PET-OMAD-S (machine-learned potential) gives Cu<sub>5</sub>Sn [C2/m, no. 12] a heat of formation of 0.0 eV atom⁻¹.
OFR2 predicts that FePt<sub>3</sub> [I4/mmm, no. 139] (remark: doubtful: it includes the strain energy of another functional's geometry) has a heat of formation of -0.2 eV atom⁻¹. Experimentally, FePt3 (Pm-3m) has a formation enthalpy of -82.6 kJ/mol, or -0.214 eV per atom (give or take 0.024).
HSE06 predicts that Ca2SnGeS4 [P2/m] has a heat of formation of -1.2 eV atom⁻¹.
MACE-MPA-0+D3(BJ) (machine-learned potential) gives GeBiTe2Se [C2] a heat of formation of -0.2 eV atom⁻¹.
mBEEF gives ordered Na<sub>0.5</sub>Li<sub>0.5</sub>ScTe<sub>2</sub> [I-4, no. 82] a heat of formation of -1.2 eV atom⁻¹.
HSE06 predicts that ordered W<sub>0.75</sub>Mo<sub>0.25</sub> [P4/mmm, no. 123] (remark: doubtful: it includes the strain energy of another functional's geometry) has a heat of formation of 0.0 eV atom⁻¹.
r2SCAN+SOC predicts that In2Al3AsP4 [R3m] has a heat of formation of -0.6 eV atom⁻¹.
r²SCAN gives TiRhCuSn [F-43m, no. 216] a heat of formation of -0.5 eV atom⁻¹.
r²SCAN predicts that BAl<sub>6</sub>N<sub>6</sub>As [R3m, no. 160] has a heat of formation of -1.1 eV atom⁻¹.
BEEF-vdW gives Sc2InN3 [C2/m] a heat of formation of -1.1 eV atom⁻¹.
vdW-DF2 gives Mo<sub>2</sub>RhPt [P4/mmm, no. 123] a heat of formation of -0.2 eV atom⁻¹.
r²SCAN gives Ni<sub>5</sub>PdB<sub>6</sub> [Cm, no. 8] a heat of formation of -0.1 eV atom⁻¹.